Calculated properties

At the PBEsol level, Sr-122 in No. 69 shows a bulk modulus B of 83 GPa. Experiment gives SrFe2As2 (I4/mmm) a bulk modulus of 63.63 GPa (powder, 295 K, synchrotron X-ray diffraction in helium).
At the PBEsol level, Ir2 Pt1 Rh1 in No. 99 shows a bulk modulus B of 334 GPa.
According to PBEsol, hexagonal lanthanum oxysulfide in No. 164 (at 8 GPa) has a bulk modulus B of 143 GPa.
At the PBE level, antifluorite Mg2Sn in Fm-3m (remark: doubtful: differences from other cells or methods may come from unequal k-meshes, smearings or other settings) shows a bulk modulus B of 42 GPa. Experimentally, it has a bulk modulus of 41 GPa.
According to PET-OMAD-S (machine-learned potential), Be1 Mg1 Se2 in No. 156 has a bulk modulus B of 57 GPa.
According to r2SCAN, C3 Nb1 Ta2 in No. 164 has a bulk modulus B of 329 GPa.
At the PET-OMAD-S (machine-learned potential) level, HfScB4 in Pmmm shows a bulk modulus B of 204 GPa.
At the PET-OMAD-S (machine-learned potential) level, Mg1 O2 Zn1 in No. 123 shows a bulk modulus B of 176 GPa.